## Ti$_3$TaRu$_2$ (P4/mmm)
r2SCAN+SOC results
electronic DOS in a window of about ±0.4 eV centered on the Fermi energy: 0.612 states/eV per atom

## ordered In$_{0.25}$Ga$_{0.625}$Al$_{0.125}$P (P3m1), V$_{\mathrm{P}}^{0}$ (site 6 of 8), calculated in a cell of 48 atoms
r²SCAN results
theoretical energy gap between occupied and unoccupied states: 0.000 eV

## Hf2Au8Zn (Immm), (010) surface, 9.8 Å film
N12 results
electronic DOS in a window of about ±0.2 eV centered on the Fermi energy: 0.437 states/eV per atom

## (001) Zn$_2$WO$_4$ surface (C2/c), 8.7 Å slab
SOGGA results
remark: doubtful: it includes the strain energy of another functional's geometry
specific surface energy: 0.8 J/m²

## (001) Li$_3$Ba$_2$NbN$_4$ surface (C2/c), 4.8 Å slab
r²SCAN results
specific surface energy: 0.8 J/m²

## AuAlTe$_2$ (I-42d)
N12 results
c$_{44}$: 28.19 GPa
Poisson's ratio (Voigt–Reuss–Hill average): 0.329
polycrystalline longitudinal elastic wave velocity v$_l$: 3.483 km s⁻¹
S-wave velocity of the polycrystalline material: 1.757 km s⁻¹
θ$_D$ from the mean sound velocity: 189.9 K

## AgCu2BiF8 (I422), neutral Ag-on-Cu antisite, 24-atom cell, from the pure elements
LDA results
remark: doubtful: it includes the strain energy of another functional's geometry
energy of formation: 0.9 eV

## NpIrSn (P-62m)
LDA results
magnetization M: 1.1 Bohr magnetons per atom

## Nb3MoN4 (P-6m2)
PET-OMat-S (machine-learned potential) results
c$_{44}$: 176.8 GPa
Poisson's ratio (Voigt–Reuss–Hill average): 0.279

## (11-20) MgZn$_2$O$_3$ surface (P-3m1), 9.0 Å slab
HSE06 results
ionization potential: 5.8 eV

## VPd9Zn2 (P4/mmm), neutral V-on-Zn antisite, 48-atom cell, from the pure elements
r2SCAN+SOC results
remark: doubtful: it includes the strain energy of another functional's geometry
energy of formation: 0.0 eV

## (10-10) Sc$_8$Te surface (P-62m), 7.2 Å slab
HSE03 results
electronic DOS in a window of about ±0.2 eV centered on the Fermi energy: 1.033 states/eV per atom

## CaSnO3 (R-3)
r2SCAN50 results
theoretical largest E$_g$ near the Fermi energy: 8.122 eV
theoretical energy gap between occupied and unoccupied states: 8.122 eV
observed: band gap 4.4 eV (powder, optical absorption)

## BaZnAl$_3$, (100) surface slab, roughly 13 Å in thickness, outermost Zn sites occupied by Mg
HISS results
work function Φ: 3.6 eV

## B2 Mo$_{0.5}$W$_{0.5}$
HSE06 results
bulk modulus B: 311 GPa

## Pb$_5$Se$_5$S (C2/m)
r²SCAN results
formation energy per atom: -0.5 eV atom⁻¹